formula  space group  system  experimental value  functional  remark  result
tetragonal YMnPdGe2  #119  -  -  PET-OMat-S (machine-learned potential)  -  formation energy from the elements -0.64 eV atom⁻¹
hexagonal Pu2Ir  #189  -  -  PBEsol+SOC  -  density of states N(E) averaged over approximately E_F ± 0.2 eV 3.474 states/eV per atom; max. atomic spin moment m_s 4.850 μ_B; maximum on-site orbital magnetic moment (absolute value) 2.328 μ_B
orthorhombic Mn6B2Si  #71  -  -  DFT-PBEsol  -  formation energy from the elements -0.42 eV atom⁻¹
monoclinic TlInS  #12  -  -  DFT (r2SCAN)  -  mean distance between the sulfur site and the 6 closest atoms 2.933 Å
orthorhombic CoC4N2H4Br2  #65  -  -  r2SCAN+rVV10  -  volume 12.3 A^3/atom
rhombohedral Hg4SnSe2Te3  #160  -  -  DFT (LDA)  -  calculated E_g 0.00 eV
hexagonal Hf3Pd2In3  #189  -  -  HSE03  -  calculated E_g 0.00 eV
hexagonal nickel nitride  #182  -1% uniaxial strain parallel to [11-20]  -  DFT (r2SCAN)  -  density of states N(E) averaged over approximately E_F ± 0.2 eV 0.567 states/eV per atom; strain energy E_s 0.618 meV per atom; σ (uniaxial, tension positive) -1.965 GPa
orthorhombic Ni3Pd3AgBi  #38  magnetic moments reversed on every other (001) plane  -  DFT-PBEsol  -  D_calc 11.74 g/cm^3; average nearest-neighbor distance 2.649 Å
trigonal ordered PbSe0.8Te0.2  #156  -  -  DFT-PBEsol  -  D_calc 6.765 g/cm^3; average nearest-neighbor distance 3.004 Å; a 5.203 Å; length of lattice vector c 30.98 Å; mean distance between the lead site and the 4 closest atoms 3.019 Å
trigonal IrSeF  #156  cell parameters taken from IrSF  -  PET-MAD-S 1.6+D3(BJ) (machine-learned potential)  -  G_H 33.44 GPa; modulus of elasticity (Hill average) 89.65 GPa; elastic tensor component C11 205.4 GPa; elastic tensor component C12 106.6 GPa; elastic tensor component C13 66.37 GPa; elastic tensor component C33 81.28 GPa
triclinic pentacene  #2  pressurized to 2 GPa  C22H14 (P-1) at ambient pressure: optical gap 1.84 eV (single crystal, 20 K, transmission EELS)  SCC-DFTB+LJ (tight binding)  -  calculated E_g 1.28 eV
trigonal AgScSe2  #156  -  -  DFT (r2SCAN)  -  calculated minimum direct band gap 1.811 eV
monoclinic SiGe2P4  #11  -  -  PET-OMat-S (machine-learned potential)  without LO-TO splitting  highest-frequency Γ mode without LO–TO splitting 471 cm⁻¹
trigonal Mg2BeCd3Te6  #156  under biaxial strain of -0.5% in the (0001) plane  -  PET-MAD-S 1.6 (machine-learned potential)  -  strain energy E_s 0.352 meV per atom; mean biaxial stress (tension positive) -0.347 GPa
orthorhombic Cu2SnS2Te  #44  -  -  DFT (r2SCAN)  -  D_calc 5.363 g/cm^3; average nearest-neighbor distance 2.378 Å; a 4.034 Å; lattice parameter b 11.89 Å; length of lattice vector c 5.648 Å; mean distance between the tin site and the 2 closest atoms 2.441 Å